{"compound": "Cs2NaSbBr6", "space_group": "Fm-3m, #225", "method": "WC", "hole mass (harmonic mean over directions) [m_e]": 1.618}
{"compound": "Ca2Se3", "space_group": "P-1, #2", "method": "DFT (PBEsol)", "formation energy [eV per atom]": -1.50}
{"compound": "SrCaAgN", "space_group": "Cmcm, #63", "method": "DFT (PBEsol)", "volume [Å³ per atom]": 21.6}
{"compound": "BaAg2", "space_group": "Imma, #74", "system": "using the BaZn2 cell parameters", "method": "HISS", "density of states within about 0.4 eV of the Fermi level [states/eV per atom]": 0.396}
{"compound": "Be2HgZnTeSe3", "space_group": "Cm", "system": "-1.6% biaxial strain in the (001) plane", "method": "HSE06 hybrid DFT", "calculated band gap [eV]": 1.51}
{"compound": "HfTa2W8", "space_group": "C2/m, #12", "system": "+1.5% uniaxial strain parallel to [001]", "method": "r2SCAN meta-GGA", "volume [Å³ per atom]": 16.7}
{"compound": "TiAg", "space_group": "P4/mmm", "method": "EAM (force field)", "volume [Å³ per atom]": 17.7, "experiment": "volume = 17.17 Å³/atom (diffraction)"}
{"compound": "TaPd2Cu", "space_group": "P4/mmm", "method": "HSE06 hybrid DFT", "remark": "doubtful: it includes the strain energy of another functional's geometry", "formation energy [eV per atom]": -0.34}
{"compound": "Pb3HgS2Se2", "space_group": "R3m", "method": "r2SCAN meta-GGA", "calculated smallest direct gap [eV]": 1.023}
{"compound": "Pt3TiTeSe7", "space_group": "Cm, #8", "method": "r2SCAN+D3(BJ)", "volume [Å³ per atom]": 22.6}
{"compound": "VTiTaGe3", "space_group": "Imm2, #44", "system": "P = 5 GPa", "method": "optB88-vdW", "volume [Å³ per atom]": 16.8}
{"compound": "ZrSeHBr", "space_group": "R3m, #160", "method": "HSE06+D3(BJ)", "calculated band gap [eV]": 2.48}
{"compound": "MnPdP", "space_group": "Pmmn, #59", "system": "up-down-up-down spin configuration", "method": "DFT (PBEsol)", "largest spin moment on one atom [μB]": 0.001, "energy relative to the parallel start [meV per Mn atom]": 238.5, "density of states within about 0.4 eV of the Fermi level [states/eV per atom]": 1.282}
{"compound": "CeCu2Al3", "space_group": "P6/mmm", "method": "SevenNet-0 (machine-learned potential)", "elastic constant C44 [GPa]": 37.71, "Poisson's ratio (Hill average)": 0.345, "longitudinal speed of sound in a polycrystal [km/s]": 5.044, "transverse speed of sound in a polycrystal [km/s]": 2.450, "elastic Debye temperature [K]": 318.1}
{"compound": "Sc3UCo6Ge2", "space_group": "P3m1", "system": "+3% biaxial strain in the (0001) plane", "method": "r2SCAN meta-GGA", "strain normal to the (0001) plane [%]": -2.163}
{"compound": "Xe", "space_group": "P63/mmc, #194", "system": "P = 1.5 GPa", "method": "BEEF-vdW", "bulk modulus [GPa]": 9, "experiment": "Xe (fcc, Fm-3m) at ambient pressure: bulk modulus = 3.6 GPa (low temperature)"}